DFT results

HgMg2Pt2Si2Tl [P3m1, No. 156], (0001) biaxial strain, ε = +2.4%
functional: PBE
mean atomic volume: 21 Å³ per atom

Ge4Ni2PdPt [Pm, No. 6]
functional: PBEsol
mean atomic volume: 15 Å³ per atom

Fe2MnNi9 [P-3m1, No. 164], (0001) biaxial strain, ε = +3%
functional: SevenNet-l3i5 (machine-learned potential)
mean atomic volume: 12 Å³ per atom

BaO6Ru2Sr [P4/mmm, No. 123], +1% strain applied along the [110] axis
functional: SevenNet-0 (machine-learned potential)
mean atomic volume: 13 Å³ per atom

Bi2MnY [I4/mmm, No. 139], (100) biaxial strain, ε = +1.5%
functional: PBE
mean atomic volume: 27 Å³ per atom

CrO2Pd [C2/m, No. 12], (001) biaxial strain, ε = +1%
functional: PBEsol
mean atomic volume: 11 Å³ per atom

AlNbO4 [P-4m2, No. 115]
functional: MACE-MPA-0 (machine-learned potential)
mean atomic volume: 10 Å³ per atom

GeNa2O4Zn [Pmm2, No. 25]
functional: PBEsol
mean atomic volume: 11 Å³ per atom
experiment: GeNa2O4Zn (Pc): volume 13.26 Å³/atom (diffraction)

In4Al2As5Sb [P1]
functional: r2SCAN
mean atomic volume: 28 Å³ per atom

AuGa4 [Ccce, No. 68]
functional: PBE
mean atomic volume: 19 Å³ per atom

CaTe [P63/mmc]
functional: PBE
mean atomic volume: 41 Å³ per atom
experiment: CaTe (Fm-3m): volume 31.93 Å³/atom (diffraction)

Na2AgI3 [P-3m1]
functional: LDA
mean atomic volume: 29 Å³ per atom

Ge3O8Si [R-3, No. 148], (0001) biaxial strain, ε = -1.2%
functional: rigid-ion Morse (force field)
mean atomic volume: 9 Å³ per atom

CGe4 [C2/m, No. 12]
functional: GFN1-xTB (tight binding)
mean atomic volume: 19 Å³ per atom

L12 NbRu3 [Pm-3m]
functional: PBE+D3(BJ)
mean atomic volume: 14 Å³ per atom

O4TaV [I41md, No. 109]
functional: PET-OMat-S (machine-learned potential)
mean atomic volume: 12 Å³ per atom

AlCu2GaO4 [P-3m1, No. 164], (0001) biaxial strain, ε = +1.2%
functional: PBEsol
mean atomic volume: 11 Å³ per atom

AsIn [P63/mmc, No. 194]
functional: optB88-vdW
mean atomic volume: 24 Å³ per atom
experiment: AsIn (F-43m): volume 27.79 Å³/atom (diffraction)

NbO5Ta [Pmm2, No. 25]
functional: PBEsol
mean atomic volume: 14 Å³ per atom

AlBi3Sc2 [P-6m2, No. 187]
functional: MACE-MPA-0 (machine-learned potential)
mean atomic volume: 28 Å³ per atom

Sc5InN6 [P2/m], +2.4% biaxial strain in the (001) plane
functional: PBE
mean atomic volume: 12 Å³ per atom

Co2NiSi6 [P-3m1, No. 164]
functional: PET-OMat-S (machine-learned potential)
mean atomic volume: 13 Å³ per atom

Ni4SnAs10 [R3m]
functional: PBE
mean atomic volume: 20 Å³ per atom

Mo5N8W3 [Cm, No. 8], (001) biaxial strain, ε = +1%
functional: PET-OMat-S (machine-learned potential)
mean atomic volume: 10 Å³ per atom